LiInNCl in R3m by PBE+D3(BJ) (remark: without LO-TO splitting) → highest phonon wavenumber at q = 0 (without LO–TO splitting) 470 cm-1
Sr2NbSnO6 in C2/m by SevenNet-l3i5 (machine-learned potential) (remark: without LO-TO splitting) → highest phonon wavenumber at q = 0 (without LO–TO splitting) 499 cm-1
A-lanthanum oxide, applied [1-100]–[11-20] shear of +6.75% by PET-OMAD-S (machine-learned potential) (remark: without LO-TO splitting) → highest phonon wavenumber at q = 0 (without LO–TO splitting) 358 cm-1; vs experiment: unstrained La2O3 (P-3m1): highest zone-centre phonon 408 cm⁻¹ (single crystal, Raman spectroscopy)
Li2AgP in P63/mmc by DFT (PBE) (remark: without LO-TO splitting) → highest phonon wavenumber at q = 0 (without LO–TO splitting) 435 cm-1
SnO (tin monoxide) in Pmn21, +0.5% strain applied along the [001] axis by PBEsol+D3(BJ) (remark: doubtful: it relaxed to a cell whose proportions differ from the given one's by over 8%; without LO-TO splitting) → highest phonon wavenumber at q = 0 (without LO–TO splitting) 458 cm-1
wurtzite mercury selenide in P63mc by DFT (PBEsol) (remark: without LO-TO splitting) → highest phonon wavenumber at q = 0 (without LO–TO splitting) 175 cm-1; vs experiment: HgSe (F-43m): highest zone-centre phonon 133 cm⁻¹ (90 K, Raman scattering)
Ag2CdSiSe4 in I-4 by MACE-MPA-0 (machine-learned potential) (remark: without LO-TO splitting) → highest phonon wavenumber at q = 0 (without LO–TO splitting) 350 cm-1
oldhamite (calcium sulfide), 0.5 GPa by DFT (PBE) (remark: without LO-TO splitting) → highest phonon wavenumber at q = 0 (without LO–TO splitting) 219 cm-1; vs experiment: CaS (Fm-3m) at ambient pressure: highest zone-centre phonon 229 cm⁻¹ (single crystal, infrared reflection)
rock salt magnesium sulfide, applied [001]–[110] shear of +3.6% by DFT (r2SCAN) (remark: without LO-TO splitting) → highest phonon wavenumber at q = 0 (without LO–TO splitting) 237 cm-1; vs experiment: unstrained MgS (Fm-3m): highest zone-centre phonon 240 cm⁻¹ (infrared spectroscopy)
InGaAlSb3 in Imm2, (100)-plane biaxial strain: +2%, cell clamped out of plane by PET-OMat-S (machine-learned potential) (remark: without LO-TO splitting) → highest phonon wavenumber at q = 0 (without LO–TO splitting) 294 cm-1
YScIn2O6 in R3 by MACE-MPA-0 (machine-learned potential) (remark: without LO-TO splitting) → highest phonon wavenumber at q = 0 (without LO–TO splitting) 580 cm-1
Ga6AlSb2As5 in Cm by PET-OMAD-S (machine-learned potential) (remark: without LO-TO splitting) → highest phonon wavenumber at q = 0 (without LO–TO splitting) 346 cm-1
Mg2HgS2Se in P3m1 by MACE-MPA-0 (machine-learned potential) (remark: without LO-TO splitting) → highest phonon wavenumber at q = 0 (without LO–TO splitting) 324 cm-1
Si (silicon) by RPBE (remark: without LO-TO splitting) → highest phonon wavenumber at q = 0 (without LO–TO splitting) 498 cm-1; vs experiment: highest zone-centre phonon 520 cm⁻¹ (Raman scattering)
WMoS4 in P-6m2, at 0.5 GPa by DFT (LDA) (remark: without LO-TO splitting) → highest phonon wavenumber at q = 0 (without LO–TO splitting) 474 cm-1
AlSb (aluminum antimonide), uniaxial strain ∥ [001]: +3%, transverse dimensions constant by DFT (PBEsol) (remark: without LO-TO splitting) → highest phonon wavenumber at q = 0 (without LO–TO splitting) 302 cm-1; vs experiment: unstrained AlSb (F-43m): highest zone-centre phonon 319 cm⁻¹ (infrared reststrahlen reflectivity)